Calculated properties

We ran r2SCAN on Sc2Hf9N12 (R-3m) and found that its volume is 11.8 Å³ per atom. We ran r²SCAN+rVV10 on GeSiS3 (P21/c) and found that its volume is 23.2 Å³ per atom. When cesium titanium sulfide (CsTi3S6) (P-31m) is calculated with PBE, the volume is 26.7 Å³ per atom. When Ca6RuPt2 (P-62m) is calculated with r2SCAN, the volume is 25.3 Å³ per atom. Measurements on CuH (P63mc) find a volume of 8.36 Å³/atom (diffraction). We ran r2SCAN on wurtzite cuprous hydride and found that its volume is 7.9 Å³ per atom. We ran r2SCAN on hafnium rhenium silicide (HfReSi2) (Pbam) and found that its volume is 15.4 Å³ per atom. When zinc rhodium telluride (ZnRh3Te6) (P-31m) is calculated with r2SCAN, the volume is 23.6 Å³ per atom. When La2C2Te (C2/m) is calculated with r2SCAN, the volume is 23.8 Å³ per atom. We ran r2SCAN on cesium lithium yttrium oxide (CsLiY2O4) (R3m) and found that its volume is 15.8 Å³ per atom. When cesium lithium yttrium oxide (Cs3Li2Y5O10) (P3m1) is calculated with r2SCAN, the volume is 16.4 Å³ per atom. When ordered PdSn0.5Ge0.5 (P21/m) is calculated with r2SCAN, the volume is 17.9 Å³ per atom. When the Sr-Ni-In compound SrNi4In (F-43m) is calculated with PBE, the volume is 15.6 Å³ per atom. When FeSb2 (Pnnm) is measured, the volume is 20.32 Å³/atom (diffraction). When FeSb2 (iron diantimonide) (Pnnm) is calculated with r2SCAN, the volume is 21.1 Å³ per atom. We ran r2SCAN on Rb2PtF6 (P-3m1) and found that its volume is 16.2 Å³ per atom. We ran r2SCAN on potassium palladium arsenide (K2PdAs2) (Cmcm) and found that its volume is 28.2 Å³ per atom. As measured, UOS (P4/nmm) has a volume of 16.43 Å³/atom (100 K, diffraction). We ran r2SCAN on UOS (uranium(IV) oxysulfide) (P4/nmm) and found that its volume is 16.7 Å³ per atom. Measurements on ZrIrSn (P-62m) find a volume of 18.88 Å³/atom (diffraction). When the Zr-Ir-Sn compound ZrIrSn (P-62m) is calculated with r2SCAN, the volume is 19.3 Å³ per atom. We ran r2SCAN on the Y-Pt compound YPt (Cmcm) and found that its volume is 22.1 Å³ per atom. We ran r²SCAN+rVV10 on BaScPb (I4/mmm) and found that its volume is 34.6 Å³ per atom. As measured, Li2CO3 (C2/c) has a volume of 9.74 Å³/atom (diffraction). When zabuyelite (Li2CO3) (C2/c) is calculated with r2SCAN, the volume is 9.6 Å³ per atom. Measurements on BiSbO4 (C2/c) find a volume of 12.86 Å³/atom (293 K, diffraction). We ran r2SCAN on kyawthuite (bismuth antimonate) and found that its volume is 13.1 Å³ per atom. We ran r²SCAN+rVV10 on PbInF7 (P-1) and found that its volume is 13.4 Å³ per atom. When the Ba-Gd-Pt compound BaGdPt2 (Pmn21) is calculated with r2SCAN, the volume is 26.0 Å³ per atom. We ran r2SCAN on Cs2NiCuAs2 (Pmc21) and found that its volume is 30.9 Å³ per atom. We ran r2SCAN on MgYGeI (P3m1) and found that its volume is 31.7 Å³ per atom. When sodium scandium vanadium oxide (Na3ScV2O8) (C2/m) is calculated with r2SCAN, the volume is 13.1 Å³ per atom. We ran r2SCAN on actinium scandium oxide (AcScO3) (R-3c) and found that its volume is 13.9 Å³ per atom. We ran r2SCAN on PbBiO5P (P-1) and found that its volume is 15.3 Å³ per atom. When the Ta-Os compound Ta2Os (I4/mmm) is calculated with r2SCAN, the volume is 16.6 Å³ per atom. We ran r²SCAN+rVV10 on ordered CsSe0.5S0.5 (Pmc21) and found that its volume is 35.5 Å³ per atom. When CdBi7O6Cl11 (P-1) is calculated with r2SCAN, the volume is 22.3 Å³ per atom. We ran r2SCAN on Na2HfF6 (C2/c) and found that its volume is 12.8 Å³ per atom.